r2SCAN predicts that MnCoGa [P-3m1, No. 164] has a modulus of rigidity of 65 GPa and a modulus of elasticity in tension of 167 GPa.
r2SCAN+rVV10 predicts that Ba8CuIn2 [C2/m, No. 12] has a modulus of rigidity of 9 GPa and a modulus of elasticity in tension of 23 GPa.
r2SCAN gives BaSrCeZrO6 [P-1, No. 2] a modulus of rigidity of 63 GPa and a modulus of elasticity in tension of 163 GPa.
r2SCAN gives ZrPt2Cu [P4/mmm, No. 123] a modulus of rigidity of 49 GPa and a modulus of elasticity in tension of 136 GPa.
r2SCAN predicts that Pt8Ga [I4/mmm] has a modulus of rigidity of 65 GPa and a modulus of elasticity in tension of 179 GPa.
r2SCAN predicts that Ba3FeRu2O9 [P63/mmc, No. 194] has a modulus of rigidity of 67 GPa and a modulus of elasticity in tension of 171 GPa.
r2SCAN+rVV10 predicts that ZnBe2S3 [Fdd2] has a modulus of rigidity of 55 GPa and a modulus of elasticity in tension of 138 GPa.
r2SCAN gives ZrNb3N4 [Pm-3m, No. 221] a modulus of rigidity of 145 GPa and a modulus of elasticity in tension of 377 GPa.
r2SCAN gives Rb4SnO4 [P-1] a modulus of rigidity of 13 GPa and a modulus of elasticity in tension of 34 GPa.
r2SCAN predicts that Zr3NbCo8 [R3m, No. 160] has a modulus of rigidity of 76 GPa and a modulus of elasticity in tension of 199 GPa.
r2SCAN gives SrB4O7 (strontium tetraborate) [Pmn21, No. 31] a modulus of rigidity of 131 GPa and a modulus of elasticity in tension of 310 GPa.
r2SCAN gives Ba2GdReO6 [Fm-3m, No. 225] a modulus of rigidity of 65 GPa and a modulus of elasticity in tension of 170 GPa.
r2SCAN gives Ti5Os [C2/m, No. 12] a modulus of rigidity of 75 GPa and a modulus of elasticity in tension of 192 GPa.
Measurements on Bi2O3 (β (tetragonal)) find a Young's modulus of 90 GPa (490 nm film on fused quartz, (021) oriented, nanoindentation). r2SCAN predicts that HP-Bi2O3 [P31c] has a modulus of rigidity of 33 GPa and a modulus of elasticity in tension of 78 GPa.
Measurements on CrSi2 (P6222) find a shear modulus of 153.3 GPa (single crystal) and a Young's modulus of 354.6 GPa. r2SCAN predicts that hexagonal chromium disilicide has a modulus of rigidity of 176 GPa and a modulus of elasticity in tension of 416 GPa.
r2SCAN predicts that K3Pt4Pb4 [I-43m, No. 217] has a modulus of rigidity of 23 GPa and a modulus of elasticity in tension of 60 GPa.
r2SCAN gives RbLaF4 [Pnma, No. 62] a modulus of rigidity of 26 GPa and a modulus of elasticity in tension of 67 GPa.
r2SCAN predicts that BaLa4Ag5 [P4/mmm, No. 123] has a modulus of rigidity of 17 GPa and a modulus of elasticity in tension of 45 GPa.
r2SCAN+rVV10 predicts that Sc10Ga3Te3 [P-62m] has a modulus of rigidity of 53 GPa and a modulus of elasticity in tension of 130 GPa.
Experimentally, TaV2 (Fd-3m) has a shear modulus of 47.8 GPa (10 K, resonant ultrasound spectroscopy). Experimentally, TaV2 (alloy, Im-3m) has a Young's modulus of 143.8 GPa (295 K, resonant ultrasound spectroscopy). r2SCAN gives C15 TaV2 [Fd-3m, No. 227] a modulus of rigidity of 31 GPa and a modulus of elasticity in tension of 89 GPa.
r2SCAN+rVV10 gives Al2SiTe [I-42d] a modulus of rigidity of 33 GPa and a modulus of elasticity in tension of 83 GPa.
r2SCAN+U gives Cu2Mg(PO4)2 [P-1, No. 2] a modulus of rigidity of 50 GPa and a modulus of elasticity in tension of 128 GPa.
r2SCAN gives Sc3RhSi3 [Pnma, No. 62] a modulus of rigidity of 81 GPa and a modulus of elasticity in tension of 201 GPa.
r2SCAN gives SrW4O12 [Im-3m, No. 229] a modulus of rigidity of 139 GPa and a modulus of elasticity in tension of 351 GPa.